In₄O₄SeS [P6̄m2], +0.5% (0001) biaxial strain by SevenNet-0 (machine-learned potential) => average volume per atom 15.9 Å³ per atom
VInC₂ [P3m1], P3m1 site ordering, fraction of unlike pairs = 40% by PBE => average volume per atom 14.1 Å³ per atom
alpha-W by MACE-MPA-0 (machine-learned potential) => average volume per atom 16.0 Å³ per atom [experiment: volume = 15.85 Å³/atom (diffraction)]
CoPtO₂ [R3̄m], +1.5% (112̄0) biaxial strain by PBEsol => average volume per atom 10.2 Å³ per atom
GeSc2Se2Te2 [Imm2] by PET-OMat-S (machine-learned potential) => average volume per atom 26.9 Å³ per atom
Na4MoWO8 [F-43m], +1.2% uniaxial strain along [110] by PBEsol => average volume per atom 13.6 Å³ per atom
IrRu₂WO₈ [Imm2], under 10 GPa by SevenNet-l3i5 (machine-learned potential) => average volume per atom 10.8 Å³ per atom
Zn4SeTe3 [Pmm2] by r2SCAN+D3(BJ) => average volume per atom 26.5 Å³ per atom